Computed values

PET-MAD-S 1.6 (machine-learned potential) predicts that LiScAuAl (F-43m, No. 216) has an atomic volume of 16.6 Å3/atom.

r2SCAN+rVV10 gives ScCo3B2 (P6/mmm) (+1% uniaxial strain along [11-20]) an atomic volume of 10.0 Å3/atom. Measurements on unstrained ScCo3B2 (P6/mmm) find a volume of 10.27 Å³/atom (diffraction).

PET-OMAD-S (machine-learned potential) gives Ti2Ni (I4/mmm) (+1.2% biaxial strain in the (001) plane) an atomic volume of 14.2 Å3/atom. Measurements on unstrained Ti2Ni (Fd-3m) find a volume of 15.11 Å³/atom (diffraction).

r2SCANh gives TlBiO4 (Cmmm, No. 65) (remark: doubtful: the cells may differ in a second way, such as a distortion that only some of them made, so their differences needn't come from the stated change) an atomic volume of 14.1 Å3/atom.

r²SCAN predicts that NbV2S3 (R32, No. 155) has an atomic volume of 14.1 Å3/atom.

HSE06+D3(BJ) gives HfZrTiTeS5 (P1, No. 1) an atomic volume of 21.8 Å3/atom.

LDA predicts that ordered AlP0.5As0.5 (R3m, No. 160) (biaxial ε∥ = +0.75%, (0001) plane) has an atomic volume of 21.6 Å3/atom.

r2SCAN+D3(BJ)-ATM gives BiGaSb2S6 (R3m) an atomic volume of 23.4 Å3/atom.

AM05 predicts that Na2MgSnSe4 (I-4, No. 82) (under 1 GPa) has an atomic volume of 28.0 Å3/atom.

HSE12 gives Mg3Nd (Fm-3m, No. 225) an atomic volume of 27.5 Å3/atom. In experiments on it, the volume is 25.23 Å³/atom (diffraction).

r²SCAN predicts that ZnO (P3m1, No. 156) has an atomic volume of 11.8 Å3/atom. Measurements on ZnO (P63mc) find a volume of 11.90 Å³/atom (293 K, diffraction).

HSE06 gives Nb3Cu2 (I4/mmm, No. 139) (under 4 GPa) an atomic volume of 15.3 Å3/atom.

PET-OMAD-S (machine-learned potential) predicts that Al6P3AsSb2 (P3m1) has an atomic volume of 23.5 Å3/atom.

HSE06 gives ordered Cd0.5Zn0.5Te (Pmc21, No. 26) an atomic volume of 32.1 Å3/atom.

LDA predicts that KTe (Pbam, No. 55) has an atomic volume of 32.0 Å3/atom. In experiments on KTe (P63/mmc), the volume is 42.70 Å³/atom (diffraction).

PBEsol predicts that ZrTi5O6 (P-62m, No. 189) has an atomic volume of 10.4 Å3/atom.